DFT results

AlGaN2 (P4/mmm), -1% uniaxial strain along [001]; optB88-vdW; mean atomic volume 9.1 Å3/atom
3R-CaGe2; AM05; mean atomic volume 23.6 Å3/atom
wurtzite ZnO (P63mc), +0.75% biaxial strain in the (0001) plane; DFT-PBE; mean atomic volume 12.5 Å3/atom [experiment: unstrained ZnO (P63mc): volume = 11.90 Å³/atom (293 K, diffraction)]
Al3P2As (I-4m2); GFN1-xTB (tight binding); isotropic shear modulus μ (Hill approximation) 34.81 GPa; VRH Young's modulus 89.41 GPa; elastic constant C11 123.9 GPa; elastic constant C12 29.94 GPa; elastic constant C13 53.88 GPa; elastic constant C33 98.94 GPa
Al2S3 (Cc), on the lattice of Ga2S3; DFT-PBEsol (remark: doubtful); mean nearest-neighbour (NN) spacing 2.226 Å; ⟨d⟩ from the Al site to its 4 NNs 2.271 Å
3R-RhCuO2, -0.8% biaxial strain in the (0001) plane; DFT-PBEsol; mean atomic volume 11.6 Å3/atom [experiment: unstrained RhCuO2 (R-3m): volume = 11.71 Å³/atom (diffraction)]
diamond (C); DFT-PBE (remark: without LO-TO splitting); maximum zone-center phonon frequency (no LO-TO splitting) 1293 cm-1 [experiment: highest zone-centre phonon = 1332 cm⁻¹ (diamond, single crystal, T2g, Raman)]
GaAs, at 1.5 GPa; Tersoff (force field); mean atomic volume 22.1 Å3/atom [experiment: GaAs (F-43m) at ambient pressure: volume = 22.59 Å³/atom (diffraction)]
B2PSb (R3m), +3% biaxial strain in the (0001) plane, other dimensions held; MACE-MPA-0+D3(BJ) (machine-learned potential); lowest q = 0 optical phonon frequency ν_opt (minus sign if imaginary) 127.7 cm-1
TaAs2 (I4/mmm); DFT-r2SCAN; room-temperature resistivity 17.0 μΩ cm
ScAlN2 (R3m), +1% uniaxial strain along [1-100]; DFT-r2SCAN (remark: doubtful); harmonic average of the effective mass of holes over crystal directions 2.143 m_0
TiP-type ZrAs (P63/mmc), +2.4% biaxial strain in the (0001) plane; DFT-PBEsol; lattice constant a 3.872 Å; c-axis lattice parameter 12.55 Å; calculated density 6.771 g cm⁻³; mean nearest-neighbour (NN) spacing 2.700 Å; shortest Zr–neighbor distance in the first coordination shell 2.667 Å; distance from Zr to its farthest first-shell neighbor 2.799 Å [experiment: unstrained ZrAs (P63/mmc): a = 3.805 Å (powder X-ray diffraction)]